| formula | symmetry | case | functional | V/N [Å³/atom] | observed |
|---|---|---|---|---|---|
| InGa2P3 | Cmc2_1 | biaxial ε∥ = +2.4%, (100) plane | GGA-PBEsol | 22.5 | - |
| CuHg2InTe4 | Cm | - | r²SCAN | 32.8 | - |
| YAgS2 | P3m1 | - | GGA-PBEsol | 22.3 | - |
| FrGaS2 | C2/c | - | MS1 | 33.8 | - |
| Mg2Cu3Si | R-3m | - | r²SCAN-L | 14.0 | - |
| MoGe | P213 | - | GGA-PBEsol | 15.1 | - |
| Sc2In2S | R-3m | - | HISS | 22.4 | - |
| SrMgF4 | I41/a | - | r²SCAN | 14.1 | SrMgF4 (P21): volume = 13.31 Å³/atom (298 K, diffraction) |